{"formula": "Co2NiAl", "sg": "#123", "xc": "DFT (r2SCAN)", "lattice constant a [Å]": 3.428, "lattice constant c [Å]": 3.830, "density [g/cm³]": 7.507, "mean distance to the nearest neighbour [Å]": 2.424, "shortest distance from Al to its first shell of neighbours [Å]": 2.424, "longest distance from Al to its first shell of neighbours [Å]": 2.570}
{"formula": "Mn8B3C", "sg": "P422", "xc": "DFT (PBEsol)", "remark": "without LO-TO splitting", "top optical phonon [cm-1]": 638}
{"formula": "LaMnFeSi2", "sg": "#119", "xc": "MS1", "remark": "doubtful: it includes the strain energy of another functional's geometry", "energy of formation [eV/atom]": -0.45}
{"formula": "Zr2RhGe", "sg": "#11", "xc": "SevenNet-0 (machine-learned potential)", "lowest optical phonon at the zone centre (negative if imaginary) [cm⁻¹]": 55.70}
{"formula": "Sc3CoAu2", "sg": "#123", "case": "at the lattice parameters of Sc3CoPd2", "xc": "BLYP", "density of states within about 0.2 eV of the Fermi level [states/eV per atom]": 0.847}
{"formula": "Li2ZnGeS4", "sg": "I-42m", "xc": "PET-MAD-S 1.6 (machine-learned potential)", "energy of formation [eV/atom]": -1.06}
{"formula": "Ta3Li2", "sg": "#139", "xc": "DFT (PBEsol)", "density of states within about 0.2 eV of the Fermi level [states/eV per atom]": 0.741, "shear modulus (Hill average) [GPa]": 33.69, "Young's modulus (Hill average) [GPa]": 86.45, "elastic constant C11 [GPa]": 134.5, "elastic constant C12 [GPa]": 81.14, "elastic constant C13 [GPa]": 39.59}
{"formula": "Cr4Ru", "sg": "I4/m", "case": "+1% biaxial strain in the (001) plane", "xc": "PET-OMAD-S (machine-learned potential)", "volume [Å³/atom]": 11.8}
{"formula": "Ti3Co", "sg": "Immm", "case": "+3% shear strain between [100] and [001]", "xc": "DFT (PBEsol)", "remark": "without LO-TO splitting", "top optical phonon [cm-1]": 314}
{"formula": "Cs2AgYCl6", "sg": "#225", "case": "at the lattice parameters of Cs2AgSbCl6", "xc": "B3PW91", "calculated band gap [eV]": 5.67}
{"formula": "CdSiN2", "sg": "#122", "case": "pressurized to 5 GPa", "xc": "DFT (r2SCAN)", "remark": "without LO-TO splitting", "top optical phonon [cm-1]": 946}
{"formula": "BeCd2Te3", "sg": "P3m1", "xc": "DFT (PBEsol)", "volume [Å³/atom]": 30.0}
{"formula": "NaAl2S3I", "sg": "#8", "case": "(001) plane strained biaxially by -0.75%", "xc": "DFT (r2SCAN)", "calculated smallest direct gap [eV]": 3.003}
{"formula": "TiAl", "sg": "#11", "xc": "DFT (r2SCAN)", "calculated band gap [eV]": 0.00, "experiment": "TiAl (P4/mmm): band gap = 0 eV (metallic, no gap)"}
{"formula": "Ba2SrNa", "sg": "#216", "xc": "MACE-MPA-0 (machine-learned potential)", "bulk modulus [GPa]": 8}
{"formula": "VWO5", "sg": "#38", "case": "at the lattice parameters of RuWO5", "xc": "HISS", "largest spin moment on one atom [μB]": 0.888}
{"formula": "Ga2AlAsS3", "sg": "#8", "xc": "hybrid DFT (HSE06)", "calculated band gap [eV]": 1.81}
{"formula": "Bi4Se3O4", "sg": "#38", "case": "(010) plane strained biaxially by -2.4%", "xc": "SevenNet-0 (machine-learned potential)", "remark": "without LO-TO splitting", "top optical phonon [cm-1]": 374}
{"formula": "KO3", "sg": "#4", "xc": "r²SCAN+rVV10", "energy of formation [eV/atom]": -0.64, "experiment": "KO3 (I4/mcm): formation enthalpy = -62.2 kcal/mol (298 K)"}
{"formula": "MgRh2AgB", "sg": "#123", "xc": "DFT (r2SCAN)", "density of states within about 0.2 eV of the Fermi level [states/eV per atom]": 0.163, "Drude plasma energy (mean over directions) [eV]": 2.352, "Drude plasma energy (in the basal plane) [eV]": 2.326, "Drude plasma energy (along c) [eV]": 2.402, "resistivity times mean free path, ρλ (mean over directions) [10⁻¹⁶ Ω m²]": 46.49, "resistivity times mean free path, ρλ (in the basal plane) [10⁻¹⁶ Ω m²]": 52.09}
{"formula": "YAgS2", "sg": "#5", "xc": "DFT (r2SCAN)", "energy of formation [eV/atom]": -1.58}
{"formula": "BaAg2GeSSe3", "sg": "#1", "xc": "PET-OMat-S (machine-learned potential)", "remark": "without LO-TO splitting", "top optical phonon [cm-1]": 342}
{"formula": "RbMgBiBr6", "sg": "#149", "xc": "DFT (PBEsol)", "lowest optical phonon at the zone centre (negative if imaginary) [cm⁻¹]": 24.05, "mean electronic relative permittivity": 3.454, "long-wavelength refractive index (mean over directions)": 1.859, "birefringence (extraordinary less ordinary index)": -0.204}
{"formula": "Cs4H4S2TeSe", "sg": "Cm", "xc": "DFT (LDA)", "energy of formation [eV/atom]": -0.79}